DFT results

Formula & Space group & Case & Theory & Remark & Result & observed \\
\hline
SnPb$_2$Se$_2$Te & P-3m1 & - & RPBE & doubtful: it includes the strain energy of another functional's geometry & heat of formation -0.4 eV/atom & - \\
AgBiS$_2$ & R-3m & uniaxial strain ε = +3.6% along [11-20] & WC & - & V/N 22 A^3/atom & unstrained AgBiS2 (P-3m1): volume = 22.79 Å³/atom (diffraction) \\
SnSi2O6 & C222 & +1.5% biaxial strain in the (001) plane & rigid-ion Morse (force field) & - & V/N 17 A^3/atom & - \\
cubic SrNbO$_3$ & - & - & PBE+U & doubtful & average DOS within approximately ±0.2 eV of the Fermi level 0.251 states/eV per atom & - \\
Si5GeP8 & Pm & - & r2SCAN & - & heat of formation 0.0 eV/atom & - \\
Ti$_2$PdNiSi$_4$ & Pm & - & MACE-MPA-0 (machine-learned potential) & doubtful: it relaxed to a cell whose proportions differ from the given one's by over 8% & heat of formation -0.4 eV/atom & - \\
Sn$_3$C$_2$Ge & Imm2 & - & PBEsol & - & average DOS within approximately ±0.2 eV of the Fermi level 0.102 states/eV per atom & - \\
B3 AlP & - & - & GW (G0W0@LDA) & - & calculated direct band gap 4.129 eV & smallest direct gap = 3.62 eV (zincblende, 300 K, excitonic gap, photoluminescence) \\
MnNiP$_2$O$_8$ & P2$_1$/m & - & PBE+U & - & net magnetization 0.4 Bohr magnetons per atom & - \\
Al$_3$PBiSb & P3m1 & - & PET-OMat-S (machine-learned potential) & - & bulk elastic modulus 51 GPa & - \\
Sr$_2$ZrPbO$_6$ & P4/mmm & - & AM05 & - & heat of formation -2.5 eV/atom & - \\
ScInN2 & P3m1 & -1% biaxial strain in the (0001) plane & PBE & - & V/N 15 A^3/atom & - \\
PtMn & P4/mmm & - & LDA & not the ground state & net magnetization 2.2 Bohr magnetons per atom & - \\
Cu$_2$OS & R-3m & - & PBE & - & D$_{calc}$ 6.123 g/cm3; avg. NN distance r$_{NN}$ 2.237 Å; length of lattice vector a 3.189 Å; cell parameter along the c axis 16.18 Å; mean distance d$_{avg}$ of the 6 nearest atoms from the Cu site 2.286 Å & - \\
IrPt$_2$Ni$_5$Si$_8$ & Pm & biaxial ε$_∥$ = +2.4%, (001) plane & PBEsol & - & length of lattice vector a 7.980 Å; length of lattice vector b 3.492 Å; cell parameter along the c axis 7.674 Å; D$_{calc}$ 8.582 g/cm3; avg. NN distance r$_{NN}$ 2.314 Å; min. Ni–1NN distance 2.235 Å & - \\
CaI$_2$ & - & atomically thin sheet & PBE & - & calculated E$_g$ 4.0 eV & - \\